Computed values

When orthorhombic GdPaO4 [No. 59] is calculated with r²SCAN, the formation energy from the elements is -4.0 eV atom⁻¹.
We ran derived from HSE06, and from the study of self-trapping (r2SCAN, with the carrier's self-interaction removed), with any spin-orbit correction on rhombohedral Cs2TiGeO5 [No. 146] and found that its calculated band gap (including any spin-orbit correction) minus the self-trapped electron level depth is 3.21 eV.
As measured, MgPt3 (P4/mmm) has a volume of 14.00 Å³/atom (diffraction). When hexagonal MgPt3 [No. 194] is calculated with r²SCAN, the average volume per atom is 15 Å3/atom.
We ran DD-r2SCANH with spin-orbit coupling on tetragonal AgCuBeSiTe4 [No. 82] and found that its calculated bandgap is 1.3 eV.
When the (100) surface of cubic SrZrO3 [Pm-3m] is calculated with band alignment in G0W0 (on r2SCAN's bands) (remark: about 1.3 eV more on a face of like energy; the crystal distorts in a learned potential), the EA (G0W0, most stable surface) is 0.49 eV.
When orthorhombic SnSO4 (stannous sulfate) [No. 62] is calculated with HSE06, the calculated bandgap is 5.3 eV.
We ran r²SCAN on monoclinic Li3Ti3Mo4Si4N16 [No. 10] and found that its magnetic moment is 0.0 μB/atom.
We ran r2SCAN0 on rhombohedral Cs2Y3BO4N2 [No. 166] and found that its calculated bandgap is 4.0 eV.